[LDA] Cd4SSe3 (Pmm2), on the lattice of Hg4SSe3 (remark: doubtful: the gap is so narrow that the bands may be inverted): electron band mass = 0.04 m_e
[mBEEF] Ca2FeRu3Si2P2 (Cm): electronic density of states near the Fermi level (within about 0.4 eV) = 0.481 states/eV per atom
[rVV10] carbon disulfide (P4_2/mnm), under 3 GPa pressure: lowest ω_opt(Γ) (< 0 if imaginary) = 84.51 1/cm
[LDA] Ti3Nb3Au2 (R32) (remark: doubtful: it includes the strain energy of another functional's geometry): formation enthalpy = -0.31 eV/atom
[SevenNet-l3i5 (machine-learned potential)] Be2CuScTe4 (I-42m) (remark: without LO-TO splitting): highest-frequency Γ mode without LO–TO splitting = 415 1/cm
[GGA-PBEsol] RuPt3 (P4/nmm), under 5 GPa pressure: cell volume per atom = 14.4 A^3/atom
[GGA-PBEsol] KMnBiCl6 (P312), moments aligned ferromagnetically: calculated E_g = 2.38 eV
[GGA-PBEsol] Ag5Al7 (Amm2): cell parameter a = 3.880 Å, lattice constant b = 6.161 Å, unit-cell edge length c = 16.35 Å, D_calc = 6.189 g/cm3, ⟨d_NN⟩ = 2.688 Å
[r2SCAN+SOC] Ta2TiMoSi4 (Pmm2), +0.5% uniaxial strain along [010]: cell volume per atom = 15.3 A^3/atom
[Stillinger-Weber (force field)] Zn6SSe2Te3 (Amm2): cell volume per atom = 25.2 A^3/atom
[r2SCAN+D3(BJ)] C5H4N2O3Te2 (P-1): formation enthalpy = -0.28 eV/atom
[LDA] V6WSi (Pm-3): electronic density of states near the Fermi level (within about 0.2 eV) = 0.846 states/eV per atom
[HSEsol] Cu5Au5Sn2 (P2), under 5 GPa pressure: electronic density of states near the Fermi level (within about 0.4 eV) = 0.223 states/eV per atom
[HSE06+D3] Cd2Al2Se3Te2 (P-3m1), under biaxial strain of +3% in the (0001) plane, other dimensions fixed: ⟨d_NN⟩ = 2.572 Å, shortest Al nearest-neighbour distance = 2.305 Å, longest Al–X distance (X = first-shell neighbor) = 2.305 Å
[LDA] Co2PtPd (Pmmm): electronic density of states near the Fermi level (within about 0.2 eV) = 1.196 states/eV per atom, mean Fermi velocity ⟨v_F⟩ = 3.084 10⁵ m/s, spin polarization ratio near the Fermi energy = -67.56 %, maximum site-projected spin moment = 1.786 μB, E_MCA (positive: easy axis, negative: easy plane) = 0.411 meV atom⁻¹, magnetocrystalline anisotropy energy per unit volume (positive values favor an easy axis) = 5.141 MJ/m³
[TASK] HfTiNbSn (P4mm), +1.6% biaxial strain in the (001) plane: electronic density of states near the Fermi level (within about 0.2 eV) = 0.575 states/eV per atom, mean Fermi velocity ⟨v_F⟩ = 4.210 10⁵ m/s
[MACE-MPA-0 (machine-learned potential)] Ca2LiIn3Al4 (P-4m2): cell volume per atom = 23.6 A^3/atom
[CAM-B3LYP] iodine pentafluoride (Cmc2_1), under 3 GPa pressure: calculated E_g^dir = 9.333 eV
[LDA] Na2O (Fd-3m), +1% biaxial strain in the (111) plane: cell volume per atom = 39.4 A^3/atom; vs experiment: unstrained Na2O (Fm-3m): volume = 14.25 Å³/atom (diffraction)
[HSE06] NbWMn2 (P4/mmm), P4/mmm chemical order, 67% hetero-pairs (remark: doubtful: it includes the strain energy of another functional's geometry): formation enthalpy = 0.72 eV/atom
[GGA-PBEsol] V2CrMn (P4/mmm): electronic density of states near the Fermi level (within about 0.2 eV) = 0.580 states/eV per atom, mean Fermi velocity ⟨v_F⟩ = 4.542 10⁵ m/s, G_H = 110.5 GPa, aggregate Young's modulus Y (VRH) = 289.4 GPa, elastic stiffness c11 = 392.7 GPa, elastic stiffness c12 = 230.2 GPa
[TASK] plutonium hexaboride (P4/mmm): electronic density of states near the Fermi level (within about 0.4 eV) = 0.341 states/eV per atom, maximum site-projected spin moment = 5.411 μB
[r2SCAN+D3(BJ)] LiScTe2 (P-3m1): cell volume per atom = 25.2 A^3/atom
[SevenNet-l3i5 (machine-learned potential)] η-AuSn4 (Ccce): formation enthalpy = -0.07 eV/atom; vs experiment: AuSn4 (phase not stated): formation enthalpy = -9.25 kcal/mol, or -0.0802 eV/atom (298.15 K)